First-principles data

With PET-OMAD-S (machine-learned potential), we obtain for In6AlN3Sb4 (No. 8) (at 0.5 GPa) a volume of 24.3 Å³/atom.
With PBE, we obtain for AlSn (No. 194) (remark: without LO-TO splitting) a top optical phonon of 324 cm-1.
With PBE, we obtain for AlN (No. 216) (at 3 GPa) a mean electronic relative permittivity of 4.595. In experiments on AlN (zinc blende, F-43m) at ambient pressure, the electronic permittivity is 4.2.
Calculations on Pb2HfTiO6 (No. 123) with WC yield a volume of 13.1 Å³/atom.
With PBE+D3, we obtain for rocksalt MgO (at 3 GPa) a volume of 9.2 Å³/atom. When MgO (Fm-3m) at ambient pressure is measured, the volume is 9.35 Å³/atom (300 K, diffraction).
With PBEsol, we obtain for AgIn (No. 187) (uniaxially strained by +2% along [11-20]) a density of states within about 0.2 eV of the Fermi level of 0.294 states/eV per atom, an energy relative to the unstrained cell of 1.273 meV/atom and a uniaxial stress, positive in tension of 0.903 GPa.
With PBE, we obtain for Be3ZnO4 (No. 38) a lowest optical phonon at the zone centre (negative if imaginary) of 110.4 cm⁻¹.
Calculations on Pt3Zn3Sn2 (No. 25) with SCAN yield a density of states within about 0.2 eV of the Fermi level of 0.279 states/eV per atom.
Calculations on SnSSe (No. 9) (uniaxially strained by -0.8% along [010]) with PBEsol yield a mean electron mass of 0.22 m_e.
With rSCAN, we obtain for MnSe (No. 194) (remark: not the ground state) a net moment of 2.22 μB/atom.
With LDA, we obtain for AlB5N4P2 (No. 156) (at 1.5 GPa) a calculated band gap of 0.00 eV.
Calculations on K2PtH4 (No. 139) with MACE-MPA-0 (machine-learned potential) yield a volume of 18.7 Å³/atom.
With PBEsol, we obtain for In4GeO8 (C2/m) a volume of 13.3 Å³/atom.
With r2SCAN, we obtain for Hf2ZrNbO8 (No. 3) a volume of 13.8 Å³/atom.
With GFN1-xTB (tight binding), we obtain for MoSSe (P-6m2) (at 1 GPa) (remark: doubtful: it relaxed to a cell whose proportions differ from the given one's by over 8%) a volume of 18.6 Å³/atom.
With MACE-MPA-0 (machine-learned potential), we obtain for argutite (GeO2) (+1% (100) biaxial strain) an energy relative to the unstrained cell of 2.271 meV/atom and a mean in-plane stress, positive in tension of 3.739 GPa.
With r2SCAN, we obtain for YSc2Al2N5 (No. 160) a calculated band gap of 0.71 eV.
With HSE06@PBE, we obtain for ordered SnS1.75Se0.25 (No. 156) (under biaxial strain of +2.4% in the (0001) plane, other dimensions fixed) a calculated band gap of 1.60 eV.
Calculations on Mg2Co3O5 (No. 119) with rigid-ion Morse (force field) yield an elastic constant C44 of 59.87 GPa, a Poisson's ratio (Hill average) of 0.378, a longitudinal speed of sound in a polycrystal of 6.204 km/s, a transverse speed of sound in a polycrystal of 2.744 km/s and an elastic Debye temperature of 402.2 K.
Calculations on Ga3Al2P5 (R3m) with HSE03 yield a calculated band gap of 2.15 eV.
Calculations on cubic BAs (No. 216) with PBE yield a calculated band gap of 1.21 eV. Experimentally, BAs (F-43m) has a band gap of 1.82 eV (zincblende).
Calculations on Ba4HfZrPb2O12 (No. 123) with PBE (remark: doubtful: the gap is so narrow that the bands may be inverted) yield a mean electron mass of 0.18 m_e.
With GFN1-xTB (tight binding), we obtain for Ga4P2SbAs (No. 8) (-2.4% (001) biaxial strain) a volume of 23.6 Å³/atom.
Calculations on YScSb4 (Amm2) with r²SCAN+rVV10 yield a density of states within about 0.2 eV of the Fermi level of 0.484 states/eV per atom.